Na₃Cl₂Br [P3̄m1] / PET-OMAD-S+D3(BJ) (machine-learned potential) / average volume per atom: 22.1 Å³ per atom
HfWN [P4/nmm] / DFT-PBEsol / formation energy per atom: -1.20 eV/atom
Na3ScCl6 [R-3] / PET-OMAD-S+D3(BJ) (machine-learned potential) / average volume per atom: 23.5 Å³ per atom
β-BiNbO₄, -1% isotropic strain within the (010) plane / PET-OMat-S (machine-learned potential) / average volume per atom: 14.0 Å³ per atom; vs measured: unstrained BiNbO4 (P-1): volume = 13.55 Å³/atom (diffraction)
La₂Y₃ScO₉ [P3m1] / DFT-HSE06 / formation energy per atom: -3.60 eV/atom
PbGe₇SeTe₇ [Cm], -1.5% uniaxial deformation along [100] / DFT-HSE06 / calculated bandgap: 0.69 eV
MgZnS2 [Pmc21] / TASK / CBM effective mass: 0.30 m₀
Mn₄SiC₂As [P6̄m2] / DFT (LDA) (remark: not the ground state; doubtful) / average volume per atom: 10.1 Å³ per atom
SrFeN₂ [Cmce] / DFT-PBEsol / DOS near EF (about ±0.4 eV): 0.630 states/eV per atom
ScNbCoZn [P4mm] / DFT-r2SCAN (remark: doubtful: the cells may be in different spin or electronic states, so their differences needn't come from the stated change) / average volume per atom: 15.8 Å³ per atom
AgSnBi [P4/nmm] / DFT-HSE06 / calculated bandgap: 0.00 eV
Zr8MnNi [C2/m], +0.75% uniaxial strain along [010] / DFT (LDA) / DOS near EF (about ±0.2 eV): 1.260 states/eV per atom
Ti₇Rh₆ [R3̄m] / DFT-PBEsol / DOS near EF (about ±0.4 eV): 1.044 states/eV per atom
Ag5Si [Amm2], +1% uniaxial strain along [100] / DFT-PBEsol / average volume per atom: 16.3 Å³ per atom
Ni₂CoAl₄ [P4/mmm] / DFT-PBEsol / magnetic moment: 0.08 μB/atom
CoNi₇ [Fm3̄m], -1.5% (001) biaxial strain, out-of-plane dimension fixed / DFT-PBEsol / mean nearest-neighbour distance: 2.411 Å / minimum distance from Co to its nearest neighbors: 2.411 Å / longest center-to-vertex distance in the Co coordination polyhedron: 2.429 Å
TaMoNiAl₉ [R3], under 10 GPa pressure / DFT-PBEsol / average volume per atom: 14.1 Å³ per atom
Pb₃ZnSnS₅ [R3m] / DFT-PBEsol / DOS near EF (about ±0.2 eV): 0.027 states/eV per atom
InSnBi [Pnma] / DFT-r2SCAN / longest center-to-vertex distance in the Bi coordination polyhedron: 3.908 Å
Hf₄Ag₃AuCu₁₆ [P4̄3m], under 4.5 GPa pressure / DFT-r2SCAN / a-axis lattice constant: 6.837 Å / crystal density: 11.70 g/cm³ / mean nearest-neighbour distance: 2.549 Å / minimum distance from Cu to its nearest neighbors: 2.409 Å / longest center-to-vertex distance in the Cu coordination polyhedron: 2.433 Å / volume change: -2.572 %
Pt5Al [Cmmm] / EAM (force field) (remark: without LO-TO splitting) / highest Γ-point phonon frequency: 275 cm^-1
Mg₃BN₃ [P4/mmm], +1.5% [001] uniaxial strain, lateral dimensions fixed / GW (G₀W₀@HSE06) / calculated lowest direct bandgap: 2.421 eV
SnTeS₄ [P1̄], 50% unlike-species pairs, P1̄ ordering / PET-OMat-S+D3(BJ) (machine-learned potential) / ΔE vs. C2/m order: -3.454 meV per atom
Fe₃IrSi₄ [R3] / DFT (LDA) / DOS near EF (about ±0.2 eV): 0.806 states/eV per atom / spin polarization ratio near the Fermi energy: 20.20 % / largest local magnetic moment (spin contribution): 0.394 μ_B
KLaSn2O6 [I-42m], -2% biaxial strain in the (001) plane / DFT-PBEsol / total energy per atom referenced to zero strain: 9.870 meV per atom / average in-plane stress (tensile positive): -5.866 GPa
C14H12N2O4 [P-1], at 6 GPa / GLLB-SC / hole conductivity effective mass (directional harmonic mean): 1.908 m₀
In₇P₅Sb₂ [R3m] / SevenNet-0 (machine-learned potential) / formation energy per atom: -0.15 eV/atom
Ti₂Pt₆B [Fm3̄m], using the Ti₂Co₆B cell parameters / DFT-r2SCAN / mean nearest-neighbour distance: 2.048 Å / d_avg (Pt site to first-shell neighbours): 1.896 Å
La₂AlInO₆ [R3̄] / SevenNet-0 (machine-learned potential) / G_VRH: 50.03 GPa / isotropic Young's modulus in the Voigt–Reuss–Hill (VRH) scheme: 134.9 GPa / second-order elastic constant C11: 240.9 GPa / second-order elastic constant C12: 126.7 GPa / second-order elastic constant C13: 88.60 GPa / second-order elastic constant C33: 246.6 GPa
B3 MgTe, -1.5% uniaxial deformation along [111] / DFT (LDA) / average volume per atom: 32.3 Å³ per atom; vs measured: unstrained MgTe (P63mc): volume = 33.00 Å³/atom (diffraction)
ordered Ba₀.₂₅Ca₀.₇₅S [P4/mmm] / HSE06+BSE / n at 589 nm including e–h interaction: 2.438
K2InBiBr6 [R3] / TM / hole conductivity effective mass (directional harmonic mean): 0.339 m₀